Task: estimate the r2SCAN result for TiCd (space group Pm-3m) (no spin).
Answer: volumetric mass density 7.21 g/cc, cohesive energy 2.81 eV/atom and DOS at the Fermi level 0.27 per eV per atom

Measurements on SnBr2 (Pnma) find a density of 4.923 g/cm³ and a cohesive energy of 2.71 eV per atom (heats of formation).
Q: What does r2SCAN+rVV10 give for tin dibromide (SnBr2) (space group #164)?
A: The volumetric mass density is 4.57 g/cc and the cohesive energy is 2.92 eV/atom.

Task: estimate the r2SCAN+D4 result for (SCl3)(BF4) (space group P-1).
Answer: mean atomic volume 17.9 Å3/atom

Task: estimate the HSE06 result for Rb3Ca2Br7 (space group #139).
Answer: computed band gap 5.33 eV

Q: What does PBE give for KLiS (space group #129)?
A: The heat of formation is -1.24 eV/atom.

Q: What does r2SCAN give for LiCoGe (space group P63/mmc)?
A: The mean atomic volume is 12.1 Å3/atom.

Task: estimate the r2SCAN result for Li2EuYO4 (space group P21).
Answer: volumetric mass density 4.94 g/cc, signed distance to the hull of all other phases (positive above) 26 meV/atom and cohesive energy 5.52 eV/atom

Task: estimate the r2SCAN+rVV10 result for TlCuFe2O4 (space group Fmm2).
Answer: volumetric mass density 5.74 g/cc, signed distance to the hull of all other phases (positive above) 204 meV/atom and cohesive energy 4.58 eV/atom

Q: What does r2SCAN+U+rVV10 give for FeWCl6 (space group #146)?
A: The volumetric mass density is 4.27 g/cc.

Q: What does HSE06 give for Zr3AlN (space group #63)?
A: The computed band gap is 0.00 eV.

Task: estimate the r2SCAN+U result for SrCo3(P2O7)2 (space group P21/c).
Answer: magnetic moment 0.00 μB per atom

Task: estimate the r2SCAN result for defect chalcopyrite HgIn2Te4 (temperature: 300, carriers: electrons, doping: 19).
Answer: high-frequency dielectric constant used as input to AMSET 9.5, static dielectric constant used in AMSET 13.9, ħω_po 14 meV and longitudinal modulus used as AMSET input 44 GPa

Task: estimate the r2SCAN result for ZrMo2Ni2B4 (space group #71).
Answer: volumetric mass density 7.91 g/cc, signed distance to the hull of all other phases (positive above) 141 meV/atom, cohesive energy 6.18 eV/atom and DOS at the Fermi level 0.43 per eV per atom

Q: What does r2SCAN+U give for BiMnOsO6 (space group #149)?
A: The mean atomic volume is 12.4 Å3/atom.

Task: estimate the HSE06 result for hexagonal tripotassium bismuthide (space group #194).
Answer: computed direct gap Eg^dir 0.49 eV

Q: What does r2SCAN+U give for Li7VF9 (space group #8)?
A: The maximum on-site magnetic moment is 2.19 μ_B, the magnetic polarization J is 0.00 T and the energy by which FM order is favored over the best competing order is -116 meV per magnetic atom.

Q: What does r2SCAN+U give for Ba2CoGeO6 (space group #5)?
A: The magnetic moment is 0.00 μB per atom.

Task: estimate the r2SCAN result for Na4Cu2Hg2S5 (space group Fmm2).
Answer: mean atomic volume 21.1 Å3/atom

Task: estimate the PBE result for calcite-type aluminium orthoborate.
Answer: heat of formation -2.68 eV/atom

Q: What does r2SCAN give for Mg2VO3 (space group #164)?
A: The maximum on-site magnetic moment is 2.09 μ_B, the magnetic polarization J is 0.00 T and the energy by which FM order is favored over the best competing order is -357 meV per magnetic atom.

Measurements on PtAl2 (Fm-3m) find a volume of 17.20 Å³/atom (diffraction).
Q: What does PBE give for CaF2-type platinum dialuminide?
A: The mean atomic volume is 17.5 Å3/atom.

Q: What does r2SCAN give for TlFe2Se2 (space group #139)?
A: The mean atomic volume is 21.7 Å3/atom.

Task: estimate the r2SCAN result for Nb2AuC (space group #194).
Answer: Allen-Dynes logarithmic average frequency ωln calculated with the r2SCAN functional 17.5 meV, λL (clean limit, r2SCAN) 46 nm, r2SCAN superconducting coherence length in the clean limit 427 nm, spread of SC gap Δ(k) over the FS, r2SCAN 25 % and λ⟨ω²⟩ (r2SCAN) 446 meV²

Q: What does r2SCAN+U give for Sr2FeWO6 (space group P1)?
A: The heat of formation is -2.60 eV/atom.

Q: What does r2SCAN give for Mn2Cu (space group #139)?
A: The heat of formation is -0.12 eV/atom.

Task: estimate the r2SCAN with independent particles and HSE06's gap, where absorption reaches 1 per μm result for SrEu2Cl6 (space group #164) (gap: HSE06, wavelength: 589, thickness: 500).
Answer: photon energy at which the absorption coefficient reaches 1 μm⁻¹ 3.92 eV

Q: What does r2SCAN+rVV10 give for OsOBr (space group #13)?
A: The maximum on-site magnetic moment is 0.35 μ_B, the magnetic polarization J is 0.00 T and the energy by which FM order is favored over the best competing order is -183 meV per magnetic atom.

As measured, BaFe2O4 (hexagonal, P63/mmc) has a density of 4.78 g/cm³ (298 K, X-ray).
Task: estimate the r2SCAN+U result for BaFe2O4 (space group P6322).
Answer: volumetric mass density 4.56 g/cc and signed distance to the hull of all other phases (positive above) 21 meV/atom

Task: estimate the PBE result for K3Si2F11 (space group #139).
Answer: heat of formation -3.14 eV/atom

Q: What does r2SCAN give for LaAgOSe (space group #129)?
A: The mean atomic volume is 20.1 Å3/atom.

Q: What does r2SCAN+rVV10 give for Rb2AuRhI6 (space group P21/c)?
A: The heat of formation is -0.77 eV/atom.

Q: What does r2SCAN+U give for Cs3VF5 (space group #193)?
A: The heat of formation is -2.85 eV/atom.